DFT results

Q: What does DFT (r2SCAN) give for MgMoO4 (P-1)?
A: The volume per atom is 17.7 A^3/atom.
In experiments on MgMoO4 (C2/m), the volume is 13.23 Å³/atom (293 K, diffraction).

Task: estimate the DFT (r2SCAN) result for Al$_4$LuNi (Cmcm).
Answer: volume per atom 16.5 A^3/atom

Q: What does r2SCAN+rVV10 give for AlGa$_2$S$_4$ (P6$_3$/mmc)?
A: The volume per atom is 20.4 A^3/atom.

Task: estimate the revTPSS result for MnP-type NiSi.
Answer: volume per atom 11.7 A^3/atom
Experimentally, NiSi (Pnma) has a volume of 12.10 Å³/atom (diffraction).

Q: What does DFT (r2SCAN) give for CoPt (Cmcm)?
A: The volume per atom is 13.3 A^3/atom.
Measurements on CoPt (P4/mmm) find a volume of 13.34 Å³/atom (diffraction).

Task: estimate the DFT (r2SCAN) result for Cu$_6$Ga$_4$LaO$_{24}$Rh$_4$Y (P2/m).
Answer: volume per atom 10.0 A^3/atom

Q: What does r2SCAN+rVV10 give for BiCCe$_3$ (Pm$\bar{3}$m)?
A: The volume per atom is 25.3 A^3/atom.

Task: estimate the DFT (PBEsol) result for KLa$_2$Te$_3$ (P6$_3$/mmc).
Answer: volume per atom 35.7 A^3/atom

Task: estimate the r2SCAN+rVV10 result for Rb$_4$S$_{21}$Sc$_{15}$ (Cm).
Answer: volume per atom 22.1 A^3/atom

Q: What does DFT (r2SCAN) give for Ba24Zr3TcO31Cl (P4mm)?
A: The volume per atom is 20.9 A^3/atom.

Task: estimate the DFT (r2SCAN) result for As$_2$ScZr (R$\bar{3}$m).
Answer: volume per atom 20.3 A^3/atom

Q: What does DFT (r2SCAN) give for Al$_2$O$_6$W (Pbcn)?
A: The volume per atom is 9.5 A^3/atom.